ZrO2 in P42/nmc; DFT-r2SCAN; unit-cell parameter a: 3.601 Å; c-axis lattice parameter: 5.228 Å [lab value: a = 3.596, c = 5.177 Å (diffraction)]
In$_{3}$SbS$_{6}$ in P2$_{1}$/m, no. 11; DFT-r2SCAN; unit-cell parameter a: 10.79 Å; unit-cell parameter b: 3.879 Å; c-axis lattice parameter: 12.63 Å
benitoite-type BaSi$_{4}$O$_{9}$, Li at the Si position (6-fold site), 1 in 8; DFT-r2SCAN; unit-cell parameter a: 6.547 Å; c-axis lattice parameter: 9.930 Å; average distance from the dopant site to its 6 nearest neighbors: 2.040 Å; change in average atomic volume: 7.079 %
Zr$_{3}$Au in P4/mmm, no. 123; DFT-r2SCAN; unit-cell parameter a: 3.241 Å; c-axis lattice parameter: 8.210 Å